Calculated properties

compound  symmetry  case  functional  remark  result  observed
BaAlSnH  P3m1  -  r2SCAN+rVV10  -  total magnetic moment per atom 0.00 μ_B/atom  -
Ba1 Hg1 O2  No. 166  hydrogen in an interstitial position (H_i)  r2SCAN+rVV10, against HSE06's band edges  -  donor level of interstitial hydrogen below the conduction-band minimum 1.82 eV  -
SrPbTeO6  P312  -  r2SCAN+rVV10  -  volume per atom 15.0 A^3/atom  -
Ac2 As1 Te1 (10-14)  No. 166  -  DFT-r2SCAN  -  surface energy γ 0.56 J/m2  -
GaAs doped with carbon to 10^19.5 atoms/cm³ and grown at a temperature of 550 °C (anion share 0.8)  -  -  VASP (PBEsol)  in holes, at the solubility limit  doping limit in cm⁻³ (log10) 16.40  -
cation-first AlGaP2/Ga2PAs interface with Ga2PAs under +0% strain  -  -  DFT-PBEsol  -  magnitude of the barrier-layer strain εb 1.74 %  -
Si: the Si(001) surface with 1 B, 1 Cl and 2 H added, structure c679ed  -  -  Ours   (PBEsol)  -  E_rel (start = 0) -1.87 eV  -
phosphorus-doped CuGaSe2 with a dopant concentration of 10^16 cm⁻³, grown at 950 °C with anion and copper shares of 1 and 1 respectively  -  -  Ours   (r2SCAN)  -  EA − EV 0.0408 eV  -
Au1 Sn1 Ti1 (331)  No. 216  -  r2SCAN+rVV10  -  surface energy γ 1.11 J/m2  -
Ac3 Sb1 Se3  No. 161  -  r2SCAN+rVV10  -  E_f -2.13 eV atom⁻¹  -
ScPdAu2  I4/mmm  -  DFT-r2SCAN  -  calculated band gap 0.00 eV  -
Al1 Ir7  No. 65  -  DFT-r2SCAN  -  E_f -0.22 eV atom⁻¹  -
Bi2 Cl2 O4 Zr1  No. 139  -  optB86b-vdW  -  density 7.34 g/cm3; signed distance to the hull of all other phases (positive above) 57 meV atom⁻¹  -
Ga1 Ge1 Se1  No. 164  -  r2SCAN+rVV10  -  total magnetic moment per atom 0.00 μ_B/atom  -
α-Cs2MoO4  -  -  DFT-r2SCAN  -  volume per atom 23.2 A^3/atom  volume 23.15 Å³/atom (diffraction)
Ga4 Nb5 (11-20)  No. 193  -  DFT-r2SCAN  -  electron work function 4.16 eV  -
Br1 Se1 W1 (100)  No. 216  -  HSE06, with the vacuum from r2SCAN  -  ionization potential from the HSE06 hybrid functional 5.28 eV; E_vac − EC (HSE06) 3.48 eV  -
CsCl-type ScPt (110)  -  -  DFT-r2SCAN  -  electron work function 3.65 eV  -
Y2Hf4W9Re3  P-3m1  -  DFT-PBE  -  total magnetic moment per atom 0.00 μ_B/atom  -
Bi1 Ge1 Sc1 Te4  No. 11  -  r2SCAN+rVV10  -  total magnetic moment per atom 0.00 μ_B/atom  -
lithium niobite (LiNbO2)  -  -  DFT-r2SCAN  -  density 5.75 g/cm3; E_coh 6.03 eV atom⁻¹  -
F6 K1 Sr1 Y1  No. 174  -  an estimate of Ce³⁺'s light (PBEsol ΔSCF and a learned potential's force constants)  -  predicted Stokes shift ΔS of the Ce³⁺ activator 0.42 eV; estimated spectral width of each of the two luminescence bands of trivalent cerium at room temperature 259 meV  -
L10 PtZn  -  neutral zinc-site vacancy (VZn)  DFT-r2SCAN  -  change in net spin moment caused by a single vacancy 0.00 Bohr magnetons  -
Au1 S2 Y1 (0001)  No. 194  -  HSE06, with the vacuum from r2SCAN+rVV10  -  ionization potential from the HSE06 hybrid functional 6.16 eV; E_vac − EC (HSE06) 3.57 eV  -